PbAs2O6 (P-31m), at 10 GPa | DFT-PBEsol | length of lattice vector a: 4.841 Å | c-axis lattice parameter: 5.243 Å | mass density: 7.069 g/cc | nearest-neighbor distance averaged over all atoms: 1.897 Å | min. O–1NN distance: 1.827 Å | largest O–ligand distance in the first coordination shell: 1.827 Å; vs experiment: PbAs2O6 (P-31m) at ambient pressure: density = 6.42 g/cm³ (288 K, specific gravity 15/15 C, crystalline salt); PbAs2O6 (PbSb2O6 type, P-31m) at ambient pressure: a = 4.87, c = 5.49 Å
ordered Zr0.5Ti0.5O2 (Cmmm), -0.8% biaxial strain in the (100) plane | DFT-PBE | length of lattice vector a: 6.733 Å | lattice constant b: 6.725 Å | c-axis lattice parameter: 3.108 Å | mass density: 4.793 g/cc | nearest-neighbor distance averaged over all atoms: 2.002 Å | min. O–1NN distance: 1.980 Å; vs experiment: unstrained Zr0.5Ti0.5O2 (orthorhombic, Pbcn): density = 5.15 g/cm³ (theoretical density from unit cell)
WMo7N8 (P3m1), +1% biaxial strain in the (0001) plane | DFT-r2SCAN | length of lattice vector a: 5.796 Å | c-axis lattice parameter: 5.608 Å | mass density: 9.849 g/cc | nearest-neighbor distance averaged over all atoms: 2.144 Å | min. N–1NN distance: 2.118 Å | largest N–ligand distance in the first coordination shell: 2.234 Å
ordered Si0.5Ge0.25Sn0.25 (Cm) | DFT (LDA) | length of lattice vector a: 21.14 Å | lattice constant b: 3.998 Å | c-axis lattice parameter: 7.050 Å | mass density: 4.386 g/cc | nearest-neighbor distance averaged over all atoms: 2.421 Å | β (conventional cell): 109.3 degrees
TaNb4N5 (R-3m) | DFT-PBEsol | length of lattice vector a: 3.098 Å | c-axis lattice parameter: 37.90 Å | mass density: 9.848 g/cc | nearest-neighbor distance averaged over all atoms: 2.182 Å | min. Ta–1NN distance: 2.169 Å | largest Ta–ligand distance in the first coordination shell: 2.169 Å
In4NPAs2 (P-42m) | DFT-PBEsol | length of lattice vector a: 5.743 Å | c-axis lattice parameter: 5.766 Å | mass density: 5.712 g/cc | nearest-neighbor distance averaged over all atoms: 2.370 Å | min. P–1NN distance: 2.549 Å | largest P–ligand distance in the first coordination shell: 2.549 Å
Pb2RuSnO6 (P4/mmm) | DFT-PBE | length of lattice vector a: 4.023 Å | c-axis lattice parameter: 8.250 Å | mass density: 9.082 g/cc | nearest-neighbor distance averaged over all atoms: 2.178 Å
TaPt3 (Pmmn) | DFT-r2SCAN | length of lattice vector a: 4.590 Å | lattice constant b: 5.571 Å | c-axis lattice parameter: 4.894 Å | mass density: 20.33 g/cc | nearest-neighbor distance averaged over all atoms: 2.779 Å | min. Pt–1NN distance: 2.774 Å; vs experiment: a = 4.56, b = 5.538, c = 4.874 Å (diffraction, on the paper's own axes)
Na4BiVO6 (C2/c) | PBE+U | length of lattice vector a: 11.23 Å | lattice constant b: 9.864 Å | c-axis lattice parameter: 5.585 Å | β (conventional cell): 98.80 degrees
CsVBr3 (P63/mmc), spins ferromagnetic | DFT-PBEsol | length of lattice vector a: 7.445 Å | c-axis lattice parameter: 6.384 Å | mass density: 4.591 g/cc | nearest-neighbor distance averaged over all atoms: 2.825 Å; vs experiment: CsVBr3 (CsNiCl3 type, P63/mmc): a = 7.56, c = 6.32 Å
Ta2MoReS8 (Cm) | r2SCAN+D3(BJ) | length of lattice vector a: 12.32 Å | lattice constant b: 3.242 Å | c-axis lattice parameter: 11.18 Å | mass density: 6.776 g/cc | nearest-neighbor distance averaged over all atoms: 2.412 Å | β (conventional cell): 98.86 degrees
AuNiSn2 (P-6m2), -3.6% biaxial strain in the (0001) plane | DFT-PBE | length of lattice vector a: 4.009 Å | c-axis lattice parameter: 11.36 Å | mass density: 10.36 g/cc | nearest-neighbor distance averaged over all atoms: 2.659 Å | min. Au–1NN distance: 2.781 Å | largest Au–ligand distance in the first coordination shell: 3.268 Å
Ge3N4 (I-43d) | DFT-PBEsol | length of lattice vector a: 6.808 Å | mass density: 5.767 g/cc | nearest-neighbor distance averaged over all atoms: 1.848 Å; vs experiment: Ge3N4 (phase not stated): density = 5.25 g/cm³ (300 K)
HfTa3NbC5 (Imm2), -1.5% biaxial strain in the (001) plane | DFT-PBE | length of lattice vector a: 3.140 Å | lattice constant b: 4.443 Å | c-axis lattice parameter: 16.08 Å | mass density: 12.94 g/cc | nearest-neighbor distance averaged over all atoms: 2.221 Å | min. Nb–1NN distance: 2.221 Å
TiSiC2 (P63mc), -1.5% biaxial strain in the (0001) plane | DFT-PBEsol | length of lattice vector a: 3.121 Å | c-axis lattice parameter: 10.73 Å | mass density: 3.668 g/cc | nearest-neighbor distance averaged over all atoms: 1.916 Å | min. C–1NN distance: 1.892 Å | largest C–ligand distance in the first coordination shell: 2.068 Å
LaBi3O8 (Cm), +4.5% biaxial strain in the (100) plane | DFT-r2SCAN | length of lattice vector a: 15.00 Å | lattice constant b: 4.330 Å | c-axis lattice parameter: 5.862 Å | mass density: 7.799 g/cc | nearest-neighbor distance averaged over all atoms: 2.136 Å | min. La–1NN distance: 2.386 Å
4H-BaMnO3 | DFT-PBEsol (remark: not the ground state) | length of lattice vector a: 5.616 Å | c-axis lattice parameter: 9.183 Å | mass density: 6.363 g/cc | nearest-neighbor distance averaged over all atoms: 2.089 Å | min. Mn–1NN distance: 1.899 Å | largest Mn–ligand distance in the first coordination shell: 1.924 Å; vs experiment: a = 5.638, c = 9.224 Å (4H); BaMnO3 (β, hexagonal, P63/mmc): density = 6.07 g/cm³ (pycnometry)
TaNbSe3 (P21/m), at 4 GPa | DFT-PBE | length of lattice vector a: 6.519 Å | lattice constant b: 3.379 Å | c-axis lattice parameter: 9.120 Å | mass density: 8.686 g/cc | nearest-neighbor distance averaged over all atoms: 2.568 Å | min. Se–1NN distance: 2.522 Å
Ge2N2O (Cmc21), -3.6% biaxial strain in the (100) plane | DFT-PBEsol | length of lattice vector a: 9.516 Å | lattice constant b: 5.587 Å | c-axis lattice parameter: 4.958 Å | mass density: 4.770 g/cc | nearest-neighbor distance averaged over all atoms: 1.799 Å | min. O–1NN distance: 1.781 Å; vs experiment: Ge2N2O (Cmc21): a = 9.312, b = 5.755, c = 5.105 Å (diffraction, on the paper's own axes)
Mo6PbS8 (R-3), -1.5% biaxial strain in the (0001) plane | DFT-PBEsol | length of lattice vector a: 8.950 Å | c-axis lattice parameter: 11.54 Å | mass density: 6.466 g/cc | nearest-neighbor distance averaged over all atoms: 2.420 Å | min. Mo–1NN distance: 2.371 Å | largest Mo–ligand distance in the first coordination shell: 2.763 Å; vs experiment: unstrained Mo6PbS8 (R-3): a = 9.198, c = 11.442 Å (diffraction); unstrained Mo6PbS8 (Chevrel, R-3): density = 6.18 g/cm³
FeB3C (P21/c) | DFT-PBE | length of lattice vector a: 5.705 Å | lattice constant b: 4.913 Å | c-axis lattice parameter: 6.124 Å | β (conventional cell): 122.1 degrees
Nb4AlC3 (P63/mmc), +1.5% uniaxial strain along [1-100] | DFT-PBEsol | length of lattice vector a: 3.153 Å | c-axis lattice parameter: 24.01 Å | mass density: 7.046 g/cc | nearest-neighbor distance averaged over all atoms: 2.268 Å | min. C–1NN distance: 2.149 Å | largest C–ligand distance in the first coordination shell: 2.253 Å; vs experiment: unstrained Nb4AlC3 (P63/mmc): a = 3.13, c = 24.12 Å, density = 6.97 g/cm³ (ceramic)
ordered In0.5Al0.5P (P-4m2) | DFT-r2SCAN | length of lattice vector a: 4.014 Å | c-axis lattice parameter: 11.39 Å | mass density: 3.687 g/cc | nearest-neighbor distance averaged over all atoms: 2.441 Å
Co2Cu2Al (Imm2), -0.5% uniaxial strain along [100] | DFT-PBEsol | length of lattice vector a: 2.624 Å | lattice constant b: 3.322 Å | c-axis lattice parameter: 12.98 Å | mass density: 7.978 g/cc | nearest-neighbor distance averaged over all atoms: 2.459 Å | min. Co–1NN distance: 2.420 Å
InBP2 (R3m), -1.2% biaxial strain in the (0001) plane | DFT-PBEsol | length of lattice vector a: 3.585 Å | c-axis lattice parameter: 18.92 Å | mass density: 4.436 g/cc | nearest-neighbor distance averaged over all atoms: 2.112 Å | min. P–1NN distance: 1.934 Å | largest P–ligand distance in the first coordination shell: 2.152 Å
ordered Si0.25Ge0.75O2 (Immm) | DFT-PBEsol | length of lattice vector a: 5.674 Å | lattice constant b: 6.167 Å | c-axis lattice parameter: 6.188 Å | mass density: 5.736 g/cc | nearest-neighbor distance averaged over all atoms: 1.831 Å
ordered In0.5Al0.5N (R3m), +1.6% uniaxial strain along [0001] | DFT-PBE | length of lattice vector a: 3.321 Å | c-axis lattice parameter: 33.66 Å | mass density: 5.263 g/cc | nearest-neighbor distance averaged over all atoms: 1.997 Å | min. Al–1NN distance: 1.884 Å | largest Al–ligand distance in the first coordination shell: 2.011 Å
MoReS2Se2 (P-6m2), +0.5% uniaxial strain along [1-100] | PBE+D3(BJ) | length of lattice vector a: 3.167 Å | c-axis lattice parameter: 12.50 Å | mass density: 7.730 g/cc | nearest-neighbor distance averaged over all atoms: 2.468 Å | min. Mo–1NN distance: 2.404 Å | largest Mo–ligand distance in the first coordination shell: 2.407 Å
CdMnTe2 (Cmmm), +2% biaxial strain in the (100) plane | DFT-PBE | length of lattice vector a: 8.594 Å | lattice constant b: 12.20 Å | c-axis lattice parameter: 4.119 Å | mass density: 6.498 g/cc | nearest-neighbor distance averaged over all atoms: 2.976 Å | min. Mn–1NN distance: 2.974 Å
Hf2VSnSe8 (P-3m1) | PBE+D3(BJ) | length of lattice vector a: 3.680 Å | c-axis lattice parameter: 23.82 Å | mass density: 6.885 g/cc | nearest-neighbor distance averaged over all atoms: 2.639 Å
Al2B3N3P2 (Cm), at 15 GPa | DFT-r2SCAN | length of lattice vector a: 9.536 Å | lattice constant b: 2.992 Å | c-axis lattice parameter: 7.395 Å | mass density: 3.347 g/cc | nearest-neighbor distance averaged over all atoms: 1.681 Å | min. Al–1NN distance: 1.839 Å
ordered In0.5Ga0.5N (Cm), +1% uniaxial strain along [001] | DFT-PBEsol | length of lattice vector a: 12.33 Å | lattice constant b: 3.336 Å | c-axis lattice parameter: 8.092 Å | mass density: 6.595 g/cc | nearest-neighbor distance averaged over all atoms: 2.012 Å | min. Ga–1NN distance: 1.918 Å